[DFT-HSE06] trigonal NbTa3CN3 [P3m1]: calculated band gap = 0.00 eV
[GLLB-SC] cubic ordered MgS0.25Se0.75 [Pm-3m]: calculated band gap = 4.13 eV
[MS-PBEl] tetragonal Mg3BN3 [P4/mmm], at 4 GPa: calculated band gap = 0.46 eV
[DFT-HSE06] monoclinic MgZnCd5Te7 [Cm], at 2 GPa: calculated band gap = 1.93 eV
[DFT-HSE06] orthorhombic Ba2SnO4 [Pbam]: calculated band gap = 3.58 eV
[DFT-HSE06] orthorhombic Nb2VIr [Ama2]: calculated band gap = 0.00 eV
[M05] WMo3S6Te2 [P3m1], +2.4% biaxial strain in the (0001) plane: calculated band gap = 1.21 eV
[DFT-HSE06] cubic perovskite CsMgCl3: calculated band gap = 5.47 eV; vs lab value: CsMgCl3 (P63/mmc): band gap 8.5 eV